At the PBE level, Ni2SnP (space group Pnma) shows a maximum local spin moment of 0.000 Bohr magnetons.

According to PBE, trigonal In₂AlP₃ (space group P3̄m1) (P3̄m1 chemical order, 33% hetero-pairs) has a calculated Eg of 0.00 eV.

According to PBE, monoclinic YScIn₂N₄ (space group Cm) (applied [001]–[010] shear of +3%) (remark: doubtful) has a hole conductivity effective mass (directional harmonic mean) of 0.560 m₀.

According to r²SCAN, rhombohedral NaNbS₃ (space group R3c) has a volume per atom of 21.8 Å³/atom.

Measurements on MnPt3 (Cu3Au type, Pm-3m) at ambient pressure find a saturation moment per atom of 1.03 μB (77 K). At the LDA level, L12 MnPt3 (space group Pm-3m) (at 1.5 GPa) shows a magnetic moment of 1.03 Bohr magnetons per atom.

According to PBE, wurtzite BeSe (space group P63mc) (+3% biaxial strain in the (0001) plane) has a volume per atom of 18.3 Å³/atom.

At the PBE level, PtRu5 (space group Pmmm) shows a mean density of states in a window of roughly ±0.2 eV centred on EF of 1.079 states/eV per atom.

At the PBE level, Mo2Ag2Cu (space group I4mm) shows an elastic stiffness coefficient c33 of 200.7 GPa and an elastic stiffness coefficient c44 of 82.35 GPa.

According to PBE+D3(BJ), monoclinic HfPtSe₄ (space group P2/m) ((100) plane strained biaxially by -3.6%) has a unit cell dimension a of 6.083 Å, a b-axis length of 3.608 Å, a unit-cell edge length c of 5.888 Å, a crystal density of 8.870 g/cm^3, a mean NN distance of 2.568 Å and a smallest first-neighbour distance of platinum of 2.534 Å.

At the PBEsol level, MnVAsBi (space group P3m1) (on the lattice of MnVAsSb) shows a magnetic moment of 0.90 Bohr magnetons per atom.

At the vdW-DF2 level, Si2CO6 (space group C222) (remark: doubtful) shows a hole conductivity effective mass (directional harmonic mean) of 2.401 m₀.

At the RPBE level, trigonal Ga₂AlAs₃ (space group P3m1) shows a calculated Eg of 0.67 eV.

When unstrained TiO2 (rutile, P42/mnm) is measured, the density is 4.3 g/cm³. According to PBE, TiO2 (space group P3121) (+0.75% uniaxial strain along [0001]) has a unit cell dimension a of 5.733 Å, a unit-cell edge length c of 6.367 Å, a crystal density of 2.195 g/cm^3, a mean NN distance of 1.821 Å, a smallest first-neighbour distance of oxygen of 1.821 Å and a distance from oxygen to the furthest atom in its first coordination sphere of 1.821 Å.

At the PBEsol level, orthorhombic CrMnO₄ (space group Cmmm) (pressure: 5 GPa) shows a mean density of states in a window of roughly ±0.2 eV centred on EF of 0.359 states/eV per atom, a spin polarisation in the vicinity of the Fermi level of -66.73 % and a maximum local spin moment of 2.372 Bohr magnetons.

At the PBE level, SnGeSi4N8 (space group Pm) (+3% biaxial strain in the (001) plane) shows a distance from silicon to the furthest atom in its first coordination sphere of 1.862 Å and a lattice strain Δd/d0 of the (001) planes of -2.466 %.

According to HSE06@PBE, GeSiO4 (space group C2) (-0.75% biaxial strain in the (001) plane) has a calculated smallest direct gap of 6.144 eV.

In the lab, KNa2BN2 (I4/mmm) shows a = 4.236, c = 10.301 Å (X-ray powder diffraction). According to LDA, tetragonal KNa₂BN₂ (space group I4/mmm) has a crystal density of 2.391 g/cm^3, a mean NN distance of 1.949 Å, a unit cell dimension a of 4.102 Å, a unit-cell edge length c of 10.23 Å and a mean Na-site bond distance (CN = 4) of 2.384 Å.

In experiments on Ni (Fm-3m), the ordered moment is 0.6 μB (for Ni, reduced to saturation at 0 K). According to PBE, Ni (space group Fm-3m) (spins alternating (001) planes) has a maximum local spin moment of 0.143 Bohr magnetons and a total energy relative to the FM-initialised calculation of 57.99 meV per Ni atom.

According to PBEsol, tetragonal LaLuAl₂O₆ (space group P4/mmm) (pressure: 3 GPa) (remark: doubtful) has a hole conductivity effective mass (directional harmonic mean) of 0.861 m₀.

According to PET-MAD-S 1.6 (machine-learned potential), hexagonal KSr₂AsCl₂ (space group P6̄m2) has a softest optical mode frequency at q = 0 (negative if unstable) of 53.29 cm⁻¹.

At the r²SCAN level, trigonal HfTiVN₃ (space group P3m1) (lattice parameters set to HfTiNbN₃ values) shows a calculated Eg of 0.00 eV.

According to Tersoff (force field), orthorhombic ordered Si₀.₅Ge₀.₅ (space group Pmna) has a softest optical mode frequency at q = 0 (negative if unstable) of 118.9 cm⁻¹.

At the PBE level, Mn2Pd3Ag3 (space group I4mm) shows a unit cell dimension a of 3.997 Å, a unit-cell edge length c of 16.10 Å, a crystal density of 9.717 g/cm^3, a mean NN distance of 2.769 Å, a smallest first-neighbour distance of manganese of 2.718 Å and a distance from manganese to the furthest atom in its first coordination sphere of 2.980 Å.

At the SevenNet-l3i5 (machine-learned potential) level, tetragonal Ba₂PbSnO₆ (space group P4/mmm) shows an elastic stiffness coefficient c44 of 66.17 GPa, an isotropic Poisson ratio (VRH) of 0.244, a polycrystalline P-wave velocity of 5.343 km s⁻¹, a transverse elastic wave velocity in the polycrystal of 3.111 km s⁻¹ and a θD from elastic constants of 410.9 K.